First-principles data

- Pt2SnS3Se3 in P3m1, No. 156, biaxial ε_∥ = -2.4%, (0001) plane: rVV10 average volume per atom 22 A^3/atom
- NbTi2VO8 in Cmm2, No. 35: PBEsol average volume per atom 11 A^3/atom
- VMo4STe9 in Cm, No. 8: r²SCAN+rVV10 average volume per atom 25 A^3/atom
- cubic MoC in Fm-3m, No. 225: PBEsol average volume per atom 10 A^3/atom
- Ga2InS3 in C2/m, No. 12: r²SCAN+D3(BJ) average volume per atom 23 A^3/atom
- WSnS4 in Cm: vdW-DF-cx average volume per atom 20 A^3/atom
- Mo3Co2Cu3 in R32: r²SCAN+rVV10 (remark: doubtful: a missing or small moment may come from starting with too little spin, or none) average volume per atom 13 A^3/atom
- ordered Ga0.2Al0.8P in I-4m2, No. 119: MACE-MPA-0 (machine-learned potential) average volume per atom 21 A^3/atom
- AuYOSe in Cmme, No. 67: PBEsol average volume per atom 18 A^3/atom
- Zn6NiIrBa2 in R-3m, No. 166, +1% [1-100] uniaxial strain: PBEsol average volume per atom 21 A^3/atom
- NaCl-type CdSe: r²SCAN average volume per atom 23 A^3/atom; vs experiment: CdSe (P63mc): volume = 28.05 Å³/atom (diffraction)
- MgSr2BaTe4 in P2/m, No. 10: MACE-MPA-0 (machine-learned potential) average volume per atom 37 A^3/atom
- Mg3BeS4 in P-43m, No. 215: PET-MAD-S 1.6 (machine-learned potential) average volume per atom 20 A^3/atom
- CH6F6N3As in R-3m, No. 166, at 6 GPa: r²SCAN+rVV10 average volume per atom 8 A^3/atom
- Ag3RhLa4 in Pmm2, No. 25: BEEF-vdW average volume per atom 28 A^3/atom
- TaAs in P63/mmc, No. 194: LDA average volume per atom 21 A^3/atom
- NbSb6O12 in R-3, No. 148: PBEsol average volume per atom 15 A^3/atom
- Ru2SrSe6 in P-31m, No. 162: r²SCAN average volume per atom 23 A^3/atom
- Pd3PtP in C2/m, No. 12: PET-MAD-S 1.6 (machine-learned potential) average volume per atom 15 A^3/atom
- AgNaCs2F6 in Fm-3m, No. 225: optB88-vdW average volume per atom 17 A^3/atom
- TiWNbC3 in P3m1: mBEEF average volume per atom 10 A^3/atom
- Ti5C4N in Immm, No. 71, biaxial ε_∥ = +0.75%, (010) plane: MACE-MPA-0 (machine-learned potential) average volume per atom 10 A^3/atom
- PtFe3 in P4/mmm, No. 123: PET-OMat-S (machine-learned potential) average volume per atom 13 A^3/atom; vs experiment: PtFe3 (Pm-3m): volume = 14.49 Å³/atom (diffraction)
- ScAuGa in P-6m2: MACE-MPA-0 (machine-learned potential) average volume per atom 19 A^3/atom